GaRuO4 (P2/c), (11-1) surface by DFT-r2SCAN => ionization potential 6.53 eV
MnCo10B3 (Fm-3m), (111) surface by DFT-r2SCAN (remark: on the Co side of (111), next to Co) => barrier to splitting adsorbed H2O in r2SCAN 0.40 eV, energy of H2O's fragments side by side in r2SCAN -1.90 eV, transition-state energy for splitting H2O in r2SCAN -0.252 eV
Tl₇S₅(311̄) surface (C2/m) by DFT-r2SCAN => surface energy 0.12 J/m2
Ba₇SrTi₈O₂₄ (I4mm) by DFT-HSE06 => theoretical band gap 3.37 eV
Ca₂HfO₄(100) surface (Pbca) by DFT-r2SCAN => surface energy 1.09 J/m2
Heusler Ni₂TiIn(111) surface, non-spin-polarized by DFT-PBEsol => surface energy 2.06 J/m2
LiNi₂O₄(110) surface (Imma) by r2SCAN+U+rVV10 (remark: may be polar) => surface energy 1.37 J/m2
TiGe (P2₁3) by DFT-r2SCAN => volume 16.3 Å³/atom
Ca₂AlGe₂(010) surface (Ibam) by DFT-r2SCAN (remark: on (010), N next to Ca, H to Ca and Ge) => barrier to splitting gaseous NH3 in r2SCAN 0.44 eV, barrier to splitting adsorbed NH3 in r2SCAN 1.27 eV, transition-state energy for splitting NH3 in r2SCAN 0.443 eV
Ba4HfO6 (R-3c) by r2SCANh => volume 18.2 Å³/atom
MgHf₂N₃ (Pnma) by r2SCAN+rVV10 => density 10.53 g/cm³, energy above competing phases 4 meV/atom, cohesive energy 6.78 eV/atom, states at Fermi level 0.15 per eV per atom
Cu2O (Pn-3m), P on O's site by r2SCAN, against HSE06's band edges => defect's acceptor level, above the valence-band top 1.18 eV, defect's deepest level, from the nearer band edge 0.85 eV
ScAl2B6 (P6/mmm), (0001) surface by r2SCAN+rVV10 => surface energy 1.85 J/m2
MgPt₇ (Fm3̄m) by DFT-r2SCAN => shear modulus 72 GPa, Young's modulus 196 GPa
Y₇RhZr₈N₁₆ (P1̄) by DFT-r2SCAN => shear modulus 142 GPa, Young's modulus 348 GPa
HgAu₂SnTe₃S (Cm) by r2SCAN+rVV10 => magnetic moment 0.00 μB/atom
Ta₅Nb₃(110) surface (P4/mmm) by DFT-r2SCAN => work function 4.72 eV
Nb3GaC2 (P63/mmc) by r2SCAN, for its lowest face => surface energy 2.02 J/m², work function 3.93 eV
wurtzite-derived Mg₂PN₃ by DFT-r2SCAN => magnetic moment 0.00 μB/atom
Ag₂ZnSiTe₄ (I4̄2m), neutral Te monovacancy by r2SCAN+rVV10 => change of the net moment by a vacancy 0.00 μB
RbSb (P2₁/c) by r2SCAN+rVV10 => shear modulus 7 GPa, Young's modulus 17 GPa
Cd₃BeSe₄ (P4̄3m), Tl on the Cd site by the study of a defect (r2SCAN+rVV10, against HSE06's band edges, with one trapped carrier's self-interaction removed) => defect's formation energy in mid-gap, under the growth that favours it 0.36 eV
SrZnIn₃ (I4mm) by DFT-r2SCAN => density 6.38 g/cm³, energy above competing phases -11 meV/atom, cohesive energy 2.51 eV/atom, states at Fermi level 0.24 per eV per atom
PrIrCl (P-3m1) by r2SCAN+D4 => bulk modulus 42 GPa
HfZrO (Pmn2₁) by DFT-r2SCAN => shear modulus 111 GPa, Young's modulus 274 GPa
tetragonal LaVO4 (I41/amd) by DFT-HSE06 => bulk modulus in HSE06 113 GPa, shear modulus in HSE06 37 GPa, Young's modulus in HSE06 100 GPa [measured: LaVO4 (I41/amd): bulk modulus 93 GPa (nanostructure, high-pressure XRD)]
ZrSn₂(131) surface (Fddd) by DFT-r2SCAN => adsorption energy of whole N2 in r2SCAN -1.02 eV
double perovskite LiBa₂OsO₆ by DFT-r2SCAN => largest atomic moment 0.44 μB, magnetisation 0.09 T, size of the spin polarisation at Fermi level 93 %, lead of parallel spins over the best other order 12 meV per magnetic atom
iron monosilicide (Pm3̄m), dilute Nb solute by DFT-r2SCAN => heat of solution of Nb 0.50 eV, heat of solution of Nb at saturation 1.67 eV, change of volume by one atom of Nb 9.1 Å³
Pd₁₃S₂(001) surface (P1̄) by RPBE => adsorption energy of H by RPBE -0.32 eV
Sc₂PdCu (P4/mmm), neutral Sc monovacancy by DFT-r2SCAN => change of the net moment by a vacancy 0.00 μB
TaZn₂Al (P4/mmm) by DFT-r2SCAN => bulk modulus 145 GPa